Formula	Symmetry	System	Functional	Remark	Result	expt.
wurtz-stannite Li2CdSnS4	-	under biaxial strain of +3.6% in the (001) plane	GGA-PBEsol	-	hole effective mass mh* harmonically averaged over directions 0.559 m_0; energy relative to the unstrained structure 12.33 meV per atom; ⟨σ∥⟩ (tension positive) 2.335 GPa	-
orthorhombic Zn3PSb	Pmm2	under biaxial strain of -2.4% in the (001) plane	LDA	-	⟨σ∥⟩ (tension positive) -2.505 GPa	-
B2 PdAl	Pm-3m	under 5 GPa pressure	r²SCAN	-	density of electronic states g(E) within roughly 0.2 eV on either side of the Fermi level 0.294 states/eV per atom; average band velocity magnitude at EF 10.49 10⁵ m/s; Tm 2049 K	PdAl (Pm-3m) at ambient pressure: melting point = 1918 K
La2Ag4ZnPb	R-3m	-	GGA-PBE	-	atomic volume 23.9 Å^3/atom	-
tetragonal Ge3Si	P-4m2	ε_[100] = -0.75%, uniaxial	PET-OMat-S (machine-learned potential)	-	energy relative to the unstrained structure 0.507 meV per atom; uniaxial stress (+ tensile, − compressive) -0.940 GPa	-
hcp Cd	-	under biaxial strain of -4.5% in the (10-10) plane	GGA-PBEsol	-	c 5.382 angstrom; density 8.911 g/cm^3; avg. NN distance rNN 2.809 angstrom; shortest Cd–X distance (X in the first shell) 2.809 angstrom; longest Cd–neighbour distance in the first coordination sphere 3.760 angstrom; out-of-plane strain ε⊥ for the (10-10) orientation 8.837 %	unstrained Cd (HCP, P63/mmc): a = 2.979, c = 5.618 Å; unstrained Cd (distorted hcp, P63/mmc): density = 8.64 g/cm³
SnGe	Pmma	+0.8% uniaxial strain along [100]	LAK	-	energy relative to the unstrained structure 0.490 meV per atom; uniaxial stress (+ tensile, − compressive) 0.623 GPa	-
AuCdSn2	P-6m2	P-6m2 order with 25% unlike pairs	GGA-PBE	-	density of electronic states g(E) within roughly 0.4 eV on either side of the Fermi level 0.435 states/eV per atom	-
NbAsF	Cmmm	-	GGA-PBEsol	-	density 6.179 g/cm^3; avg. NN distance rNN 2.296 angstrom; unit cell dimension a 7.634 angstrom; unit-cell edge length b 9.598 angstrom; c 2.741 angstrom; avg. NN distance at the As site (3 neighbors) 2.598 angstrom	-
tetragonal ThSbSe	P4/nmm	-	r2SCAN+SOC	-	enthalpy of formation -1.45 eV/atom	-
rhombohedral GaAlPSb	R3m	under biaxial strain of -2.25% in the (0001) plane	GGA-PBEsol	doubtful: the average over energy may be far from the value at the Fermi level itself, and can even change the other way	density of electronic states g(E) within roughly 0.2 eV on either side of the Fermi level 0.043 states/eV per atom	-
monoclinic Pd2Ni2SiGe3	Pm	+3% equibiaxial strain in (001), other strain components zero	r²SCAN	-	density of electronic states g(E) within roughly 0.2 eV on either side of the Fermi level 0.310 states/eV per atom	-
cubic Si3N4	Fd-3m	in the Ge3N4 lattice	PBE0@PBE	-	calculated band gap 4.64 eV	unstrained Si3N4 (amorphous): band gap = 5.0 eV (approximate value)
2H-WS2	P63/mmc	-	rev-vdW-DF2	-	atomic volume 17.9 Å^3/atom	volume = 17.68 Å³/atom (diffraction)
trigonal MgZn3O4	P3m1	-	LDA	-	calculated lowest direct bandgap 1.113 eV	Mg0.25Zn0.75O (alloy, wurtzite, P63mc): band gap = 3.8 eV (film, 300 K, optical absorption)
2H-SiC	-	starting prototype: wurtzite	MEAM (force field)	-	ΔE relative to P3m1 3.31 meV per atom	-
Ba2ScRuO6	R-3m	on the lattice of Ba2LaRuO6	GGA-PBEsol	-	magnetic moment per atom 0.30 μB per atom	-
Cs2HfBr3I3	R3m	-	WC	doubtful	electron band mass 1.34 m_0	-
orthorhombic In2GaAsSb2	Pmn2_1	under uniaxial strain of +2.4% in the [100] direction, other dimensions fixed	GGA-PBEsol	-	avg. NN distance rNN 2.630 angstrom; shortest As–X distance (X in the first shell) 2.468 angstrom; longest As–neighbour distance in the first coordination sphere 2.707 angstrom	-
trigonal InAl2P2Sb	P3m1	-	PW91	-	hole effective mass mh* harmonically averaged over directions 0.224 m_0	-
rutile NbO2	P4_2/mnm	-	GGA-PBE	-	density of electronic states g(E) within roughly 0.2 eV on either side of the Fermi level 0.526 states/eV per atom	-
monoclinic Pt2Ru2GeSi3	Pm	-	MACE-MPA-0 (machine-learned potential)	-	G_VRH 69.56 GPa; E_Hill 184.0 GPa	-
orthorhombic Ti3Mo5N8	Pmm2	-	r²SCAN	-	atomic volume 9.9 Å^3/atom	-
FeBr2	-	nanosheet	GGA-PBEsol	-	workfunction 5.12 eV	-
SnPtTe4	-	sheet	GGA-PBEsol	-	avg. NN distance rNN 2.722 angstrom; geometric thickness (center to center of the outermost atoms) 3.305 angstrom; unit cell dimension a 3.978 angstrom; unit-cell edge length b 6.985 angstrom; avg. NN distance at the Te site (3 neighbors) 2.805 angstrom	-
hexagonal Na4SrCS	P-6m2	-	GGA-PBEsol	-	atomic volume 23.3 Å^3/atom	-
hcp Ru	-	under 4 GPa pressure	GGA-PBE	-	elastic tensor component C33 687.9 GPa; elastic tensor component C44 197.3 GPa	Ru (P63/mmc) at ambient pressure: C33 = 640.5 GPa, C44 = 181 GPa
HfZrTiO6	P3m1	-	SevenNet-0 (machine-learned potential)	-	lowest zone-center optical phonon frequency (negative if imaginary) -67.21 cm^-1	-
In3GaSe4	-	nanosheet	GGA-PBEsol	-	electron affinity (EA) 4.29 eV	-
Ga5AlP5Sb	P3m1	-	r²SCAN	without LO-TO splitting	maximum zone-center phonon frequency (no LO-TO splitting) 447 cm^-1	-
Tl2LiBiCl6	P4/mmm	-	GGA-PBE	without LO-TO splitting	maximum zone-center phonon frequency (no LO-TO splitting) 248 cm^-1	-
face-centered cubic Cu	-	-	optB86b-vdW	-	elastic tensor component C44 83.25 GPa	C44 = 75.6 GPa (cubic, single crystal)